DFT results

At the GGA-PBEsol level, TiNbCo4 in F-43m (+3.6% biaxial strain in the (111) plane) shows a cell volume per atom of 12.6 Å³/atom.
At the GGA-PBEsol level, V3Sb2Se3 in P-62m shows a cell volume per atom of 19.4 Å³/atom.
At the MACE-MPA-0 (machine-learned potential) level, B2 ScMg shows a cell volume per atom of 23.2 Å³/atom.
At the r²SCAN level, TaK3O8 in I-42m ((001) in-plane biaxial strain of +0.75%) shows a cell volume per atom of 15.2 Å³/atom.
Experimentally, ZnY (Pm-3m) has a volume of 22.90 Å³/atom (diffraction). According to LDA, CsCl-type ZnY has a cell volume per atom of 20.9 Å³/atom.
According to PBE+D3(BJ)-ATM, LuOBiS2 in P4/nmm has a cell volume per atom of 20.8 Å³/atom.
At the PET-MAD-S 1.6 (machine-learned potential) level, ReCrO6 in P4/mmm shows a cell volume per atom of 12.4 Å³/atom.
According to GGA-PBEsol, Ni3Ru3Fe2 in Pmmm (uniaxial strain ε = -1.2% along [010]) has a cell volume per atom of 11.7 Å³/atom.
According to PET-OMAD-S+D3(BJ) (machine-learned potential), spinel Ge3N4 has a cell volume per atom of 9.8 Å³/atom.
According to SevenNet-0 (machine-learned potential), Ge2STe in Cm (+1% biaxial strain in the (001) plane) has a cell volume per atom of 26.4 Å³/atom.
At the GGA-PBE level, SiGeC14 in Imm2 (+3% biaxial strain in the (001) plane) shows a cell volume per atom of 7.5 Å³/atom.
At the PET-MAD-S 1.6 (machine-learned potential) level, Al2AsN in P4/mmm (uniaxial strain ε = -3% along [100]) shows a cell volume per atom of 13.3 Å³/atom.
At the GGA-PBEsol level, NbHfN2 in P4/mmm shows a cell volume per atom of 11.0 Å³/atom.
According to GGA-PBEsol, FeLi2O3 in Cmc2_1 ((100) in-plane biaxial strain of +1%) has a cell volume per atom of 10.7 Å³/atom.
At the GGA-PBEsol level, Nb4CN3 in P-3m1 ((11-20) in-plane biaxial strain of -2.4%) shows a cell volume per atom of 10.2 Å³/atom.
Measurements on unstrained Si3N4 (P63/m) find a volume of 10.39 Å³/atom (150 K, diffraction). At the PET-OMAD-S (machine-learned potential) level, willemite-II Si3N4 (uniaxial strain ε = +1% along [111]) shows a cell volume per atom of 9.7 Å³/atom.
In experiments on KO4Cl (F-43m) at ambient pressure, the volume is 17.37 Å³/atom (diffraction). According to PBE+D3, KO4Cl in F-43m (pressurized to 1.5 GPa) has a cell volume per atom of 16.8 Å³/atom.
At the MACE-MPA-0 (machine-learned potential) level, CuCo in R-3m (uniaxial strain ε = -1.5% along [11-20]) shows a cell volume per atom of 11.4 Å³/atom.
According to PET-MAD-S 1.6 (machine-learned potential), Sc2YN3 in P-3m1 has a cell volume per atom of 12.4 Å³/atom.
At the GGA-PBE level, ordered Mg0.5Zn0.5O in P3m1 (P3m1 site ordering, fraction of unlike pairs = 17%) shows a cell volume per atom of 12.4 Å³/atom.
According to optB86b-vdW, ordered Zr0.5Ti0.5Si2 in F222 ((010) in-plane biaxial strain of -0.8%) has a cell volume per atom of 15.2 Å³/atom.
When unstrained SnO2 (P42/mnm) is measured, the volume is 11.97 Å³/atom (diffraction). At the MACE-MPA-0 (machine-learned potential) level, rutile SnO2 in P4_2/mnm (uniaxial strain ε = +1.5% along [001]) shows a cell volume per atom of 12.6 Å³/atom.
According to r²SCAN, B20 CoGe (pressurized to 10 GPa) has a cell volume per atom of 11.5 Å³/atom.
In the lab, AgSc (Pm-3m) shows a volume of 19.86 Å³/atom (diffraction). According to GGA-PBEsol, CsCl-type AgSc has a cell volume per atom of 19.3 Å³/atom.